First-principles data

formula & symmetry & case & method & remark & result & measured \\
\hline
Pt2AgGa & Fmmm & - & DFT (r2SCAN) & - & mean atomic volume 15 Å³/atom & - \\
SrLiZn2Ga & Imm2 & - & DFT (PBEsol) & - & density of states N(E) averaged over approximately E$_F$ ± 0.2 eV 0.549 states/eV per atom; intraband plasma frequency ω$_p$ (isotropic average) 5.397 eV; (ρλ)_avg over directions 11.75 10⁻¹⁶ Ω m² & - \\
AISe & R$\bar{3}$m, #166 & +1.5% biaxial strain in the (11-20) plane & hybrid DFT (HSE06) & - & strain-induced change in total energy 3.142 meV atom⁻¹; direction-averaged in-plane stress σ$_{ip}$ (positive for tension) 1.502 GPa & - \\
Ni2SiO4 & Fd-3m & +1.6% biaxial strain in the (110) plane, other dimensions held & optB88-vdW & - & magnetization M 0.6 Bohr magnetons per atom & - \\
MgCdZnTeSe$_2$ & Pm, #6 & - & DSH+SOC & - & calculated energy gap 2.3 eV & - \\
B6AsN5 & P31m & - & PET-OMAD-S (machine-learned potential) & - & B$_0$ 283 GPa & - \\
WSTe & F$\bar{4}$3m, #216 & - & HSE12 & - & calculated energy gap 0.0 eV & - \\
TiNbVBi & I4/mmm, #139 & - & MGGAC & - & density of states N(E) averaged over approximately E$_F$ ± 0.2 eV 0.705 states/eV per atom & - \\
Sc$_2$AlN$_3$ & Immm, #71 & +3.6% uniaxial strain along [010], other dimensions held & hybrid DFT (HSE06) & - & calculated E$_g$^dir 2.964 eV; strain-induced change in total energy 13.37 meV atom⁻¹; uniaxial tensile stress (negative in compression) 10.89 GPa & - \\
Mo$_2$RuNi & P4/mmm, #123 & - & DFT-LDA & - & density of states N(E) averaged over approximately E$_F$ ± 0.2 eV 0.632 states/eV per atom; mean magnitude of the group velocity on the Fermi surface 5.051 10⁵ m/s & - \\
MnFeNiGa & F$\bar{4}$3m, #216 & at 5 GPa & SCAN & - & mean atomic volume 11 Å³/atom & - \\
half-Heusler TiPtGe & - & at 6 GPa & ωB97X & - & calculated energy gap 5.8 eV & - \\
B1 indium monoarsenide & - & - & PET-OMat-S (machine-learned potential) & - & mean atomic volume 24 Å³/atom & InAs (F-43m): volume = 27.79 Å³/atom (diffraction) \\
strontium carbodiimide & C2/m, #12 & - & DFT (PBEsol) & - & calculated energy gap 3.2 eV & - \\
CdNiC2O6 & R-3 & +2% biaxial strain in the (0001) plane, other dimensions held & sX-LDA & - & maximum local spin moment 1.850 Bohr magnetons & - \\
Mg2AuCu & Fm-3m & - & DFT (r2SCAN) & - & crystallographic density D$_x$ 7.861 g cm⁻³; avg. NN distance r$_{NN}$ 2.768 Å; a 6.392 Å; mean distance between the copper site and the 8 closest atoms 2.768 Å & - \\
Hf$_4$N & Cmmm, #65 & on the lattice of Ti4N & r2SCAN+rVV10 & - & density of states N(E) averaged over approximately E$_F$ ± 0.2 eV 0.436 states/eV per atom & - \\
CaF2 & Fm-3m & +2.25% shear strain between [110] and [001] & AM05 & without LO-TO splitting & maximum zone-center phonon frequency (no LO-TO splitting) 317 cm⁻¹ & unstrained CaF2 (fluorite, Fm-3m): highest zone-centre phonon = 320 cm⁻¹ (Raman spectroscopy) \\
Al$_2$AsSb & P3m1, #156 & -0.5% biaxial strain in the (0001) plane & MACE-MPA-0 (machine-learned potential) & - & strain-induced change in total energy 0.468 meV atom⁻¹; direction-averaged in-plane stress σ$_{ip}$ (positive for tension) -0.580 GPa & - \\
In$_4$AlPAs$_4$ & Imm2, #44 & at 4.5 GPa & hybrid DFT (HSE06) & - & calculated E$_g$^dir 1.328 eV & - \\
LuSc$_3$In$_4$ & I4/mmm, #139 & - & SevenNet-l3i5 (machine-learned potential) & - & ΔE$_f$ -0.5 eV per atom & - \\
L10 AuCu & P4/mmm, #123 & - & TPSS & - & mean atomic volume 14 Å³/atom & volume = 14.39 Å³/atom (diffraction) \\
PtSnS2Te2 & P3m1 & - & optPBE-vdW & without LO-TO splitting & maximum zone-center phonon frequency (no LO-TO splitting) 282 cm⁻¹ & - \\
Ga2Al5P4Sb3 & R3m & - & DFT (r2SCAN) & - & mean atomic volume 24 Å³/atom & - \\